PBE+D3(BJ) predicts that Sb2OS2 [P4/nmm] has an average volume per atom of 19.7 Å^3/atom. Measurements on Sb2OS2 (P-1) find a volume of 21.36 Å³/atom (diffraction).

SevenNet-l3i5 (machine-learned potential) gives a copper atom occupying a palladium lattice site (Cu_Pd) in pyrite PdSe2 (1/8 substitution) a substitutional energy of 0.41 eV.

PBE gives a gallium atom occupying a silicon lattice site (Ga_Si) (site 6 of 7) in Ge3Si7 [Cm] (1/21 substitution) a theoretical largest energy gap near the Fermi level of 0.451 eV and a theoretical HOMO-LUMO energy gap ΔE_HL of 0.000 eV. When Si0.70Ge0.30 (alloy, amorphous) is measured, the optical gap is 1.5 eV (film, hydrogenated (a-Si1-xGex:H)).

LDA predicts that a (0 0 1)-oriented surface of bcc Fe [Im-3m] (8.5-Å-thick slab) has a magnetic moment of 2.54 μB/atom.

optB86b-vdW gives PbSn2O4 [P42/mbc] (remark: doubtful: the gap is so narrow that the bands may be inverted) an electron effective mass of 0.24 m_0.

MACE-MPA-0 (machine-learned potential) predicts that a (0 1 0)-oriented surface of monoclinic HfO2 [P21/c] (7.8-Å-thick slab) has a surface formation energy of 2.41 J m-2.

LDA predicts that a phosphorus atom occupying a selenium lattice site (P_Se) (next to 3 Nb) in NbWS2Se2 [P3m1] (1/8 substitution) (remark: doubtful: it includes the strain energy of another functional's geometry) has a substitutional energy of 1.55 eV.

LDA gives a (0 0 1)-oriented surface of TiGeSi [P2/c] (12.1-Å-thick slab) a DOS within ~0.2 eV of E_F of 0.596 states/eV per atom.